Computed values

With SCAN, we obtain for B2 MgAg (Pm-3m) (at 8 GPa) a volume of 16.1 Å³/atom. In experiments on MgAg (Pm-3m) at ambient pressure, the volume is 18.00 Å³/atom (diffraction).
Calculations on Ta5NbC2N4 (Cm) with PBEsol yield a density of states within about 0.4 eV of the Fermi level of 0.231 states/eV per atom.
With SevenNet-0 (machine-learned potential), we obtain for Mo3Sn (P63/mmc) (remark: without LO-TO splitting) a highest zone-center phonon frequency of 202 cm-1.
With HSE06@PBE, we obtain for 2H-tungsten diselenide (P63/mmc) (-4.5% uniaxial deformation along [0001]) a computed band gap of 1.02 eV. In the lab, WSe2 (P63/mmc) shows a band gap of 1.2 eV (n-type).
With PBEsol, we obtain for a 2D sheet of W2MoS3Se3 (in-plane strain: +1%, biaxial) (remark: doubtful) an electron affinity of 3.99 eV.
With r2SCAN, we obtain for HfTaC2 (P2/m) (ordered, space group P4/mmm) a density of 13.59 g/cm³ and a mean distance to the nearest neighbour of 2.264 Å. Experiment gives Ta0.5Hf0.5C (alloy, rock salt, Fm-3m) a density of 13.6 g/cm³ (X-ray diffraction).
Calculations on KCaCrF6 (P321) with PBE+U yield a largest spin moment on one atom of 2.910 μB.
Calculations on low kalsilite (KAlSiO4) with SevenNet-l3i5 (machine-learned potential) yield a volume of 15.0 Å³/atom. In the lab, KAlSiO4 (P63) shows a volume of 14.32 Å³/atom (diffraction).
With r2SCAN, we obtain for CoPt2NiAl4 (Pm) a density of states within about 0.2 eV of the Fermi level of 0.276 states/eV per atom.
Calculations on skutterudite NiSb3 (ε_biax = -1% in the (110) plane) with PBE yield a density of states within about 0.4 eV of the Fermi level of 0.521 states/eV per atom, an energy relative to the unstrained cell of 1.951 meV/atom and a mean in-plane stress, positive in tension of -1.262 GPa.
With PBEsol, we obtain for Pt (Fm-3m) a density of 21.53 g/cm³, a mean distance to the nearest neighbour of 2.771 Å, a lattice constant a of 3.919 Å and a mean distance from the Pt site to its 12 nearest neighbours of 2.771 Å. As measured, it has a density of 21.45 g/cm³ (native platinum) and a = 3.916 Å (fcc).
Calculations on Zn2SSe (P-4m2) (ε_biax = +1.5% in the (110) plane) with PBE+D3(BJ) yield a volume of 21.2 Å³/atom.